formula & space group & case & method & remark & result & lab value \\
\hline
BaPbNb2N2O4 & I4mm, #107 & - & TM & - & volume 14 Å³/atom & - \\
SrVO2 & R-3m & on the lattice of CaVO2 & PBEsol+SOC & - & density of states within about 0.2 eV of the Fermi level 0.916 states/eV per atom; largest spin moment on one atom 2.220 μB; largest orbital moment on one atom, in size 0.050 μB & - \\
BeAg2SiSe4 & I-4 & - & LDA & - & formation energy -0.4 eV/atom & - \\
ZnFeP2O7 & P1, #1 & - & PBEsol & doubtful & electron effective mass 7.26 m_e & - \\
PbHg3ZnS5 & R3m & - & PBEsol & without LO-TO splitting & highest zone-center phonon 317 cm-1 & - \\
Ga2Al5As5P2 & R3m & - & PBEsol & - & transverse speed of sound in a polycrystal 3.327 km/s; elastic Debye temperature 392.7 K & - \\
MnP-type iridium monosilicide & Pnma, #62 & - & PBEsol & - & density of states within about 0.2 eV of the Fermi level 0.425 states/eV per atom; shear modulus (Hill average) 97.45 GPa; Young's modulus (Hill average) 257.1 GPa; Poisson's ratio (Hill average) 0.319; longitudinal speed of sound in a polycrystal 5.305 km/s; transverse speed of sound in a polycrystal 2.735 km/s & - \\
TiSiP2 & Pm, #6 & - & BEEF-vdW & - & formation energy -0.5 eV/atom & - \\
TiOsIn2 & F-43m, #216 & - & LAK & - & formation energy 0.1 eV/atom & - \\
Ag4SnSb & P4/mmm, #123 & (110) in-plane biaxial strain of +0.5% & r2SCAN & - & volume 20 Å³/atom & - \\
Cu8Ge & I4/mmm & - & HSE06 & - & density of states within about 0.4 eV of the Fermi level 0.217 states/eV per atom & - \\
ZrSe3 & P21/m & +2% uniaxial strain along [010] & r2SCAN+rVV10 & - & calculated band gap 0.8 eV & ZrSe3 (P21/m): optical gap 1.1 eV (for indirect transitions, at room temperature, from a Tauc plot of absorption, on a single crystal) \\
AsNO & P3_2, #145 & keeping the PNO lattice & r2SCAN & - & mean distance to the nearest neighbour 1.708 Å; mean distance from the As site to its 4 nearest neighbours 1.718 Å & - \\
ZrAuGa2 & P4/mmm, #123 & - & OFR2 & - & volume 17 Å³/atom & - \\
HfZrNbN3 & P6_3mc, #186 & - & PBEsol & - & volume 11 Å³/atom & - \\
Hf3MnO & Pm-3m & - & PBEsol+SOC & - & magnetic moment 0.5 μB/atom & - \\